1. Al1 Nb1 O8 Zr2 (I4̄), under uniaxial strain of -2% in the [001] direction: CHGNet 0.3.0 (machine-learned potential) total energy per atom referenced to zero strain 3.071 meV atom⁻¹, longitudinal stress in uniaxial tension (+) or compression (−) -4.400 GPa
2. trigonal Se, +2% equibiaxial strain in (0001), other strain components zero: PBE+D3(BJ) lowest optical phonon frequency at Γ (imaginary shown as negative) 117.5 cm⁻¹
3. Sr5V3Ni2O15 (P-3m1): PBE+U net magnetization 0.12 Bohr magnetons per atom
4. Sc2GaAlO6 (R3), +3% biaxial strain in the (0001) plane, other dimensions held: HSEsol calculated lowest direct band-gap energy E_dir 6.015 eV
5. GeSe, sheet, -3% biaxial strain in its plane: r2SCAN EA 3.33 eV
6. Hf1 Nb1 O4 (P4/mmm): PBEsol formation energy from the elements -3.02 eV/atom
7. Ag2 F13 Na3 V2 (C2/m): PBE+U net magnetization 0.10 Bohr magnetons per atom
8. orthorhombic BaPbO₃, starting from the C2/m structure: PBEsol relative energy vs. the Imma polymorph 0.00 meV atom⁻¹
9. ordered W₀.₅Mo₀.₅O₃ (P4cc), +2% equibiaxial strain in (110), other strain components zero: PBEsol mean nearest-neighbor separation 1.809 angstrom, shortest center-to-vertex distance in the O coordination polyhedron 1.708 angstrom, longest O–X distance (X = first-shell neighbor) 1.918 angstrom
10. Al1 Mn1 Sn1 (P4/nmm): PBE atomic volume 17.6 Å^3/atom
11. Sn2GeSi (R3m): RPBE transverse wave speed cT in a polycrystalline solid 2.293 km/s, θD from elastic constants 243.1 K
12. Al2 Co1 O4 (Fd3̄m): HSE06 (remark: not the ground state) largest on-site spin moment 2.506 Bohr magnetons; vs lab value: ordered moment = 2.4 μB (spinel, powder, for Co, 1.6 K, zero-field 59Co NMR with measured hyperfine coupling)
13. α-Si₃N₄ (P31c), -0.75% equibiaxial strain in (0001): GLLB-SC calculated E_gap 7.69 eV; vs lab value: unstrained Si3N4 (P31c): optical gap = 5.6 eV (powder, diffuse reflectance edge)
14. Ir1 O8 Ru3 (Cmmm): r2SCAN a 6.343 angstrom, unit-cell parameter b 6.347 angstrom, unit cell dimension c 6.264 angstrom, crystal density 8.210 g/cm³, mean nearest-neighbor separation 1.944 angstrom, shortest center-to-vertex distance in the O coordination polyhedron 1.938 angstrom
15. AlCd2 (I4/mmm), on the lattice of AlAu2: r2SCAN (remark: without LO-TO splitting) highest optical phonon frequency at Γ 269 cm⁻¹
16. As1 Li1 Se2 (C2/m), starting from the C2/m structure: PBE+D3 atomic volume 21.2 Å^3/atom; vs lab value: As1 Li1 Se2 (Cc): volume = 21.74 Å³/atom (100 K, diffraction)
17. Mo1 O3, two-dimensional structure, +0.5% in-plane uniaxial strain perpendicular to the shortest lattice vector: PBE E_vac − E_VBM 8.53 eV
18. ZnSiN2 (R3m): PBE hole effective mass (harmonic mean over directions) 0.594 m_e
19. Cu6PbGa (Pmm2): PBE (remark: doubtful: it includes the strain energy of another functional's geometry) formation energy from the elements 0.08 eV/atom
20. ordered GaSe₀.₇₅S₀.₂₅, two-dimensional structure: r2SCAN (remark: doubtful) E_vac − E_VBM 6.09 eV
21. In3Al5N8 (Cm): PBEsol hole effective mass (harmonic mean over directions) 0.607 m_e
22. Si2CGe (Cm), -0.5% biaxial strain in the (001) plane: GFN1-xTB (tight binding) atomic volume 18.8 Å^3/atom
23. In2 S2 Se2 Zn1 (Cmm2): LDA average electron effective mass 0.14 m_e
24. Al2 C4 Ti3 V3 (P3m1), +2.25% [0001]/[11̄00] shear strain: WC near-Fermi-level density of states (DOS, window half-width ≈ 0.4 eV) 0.446 states/eV per atom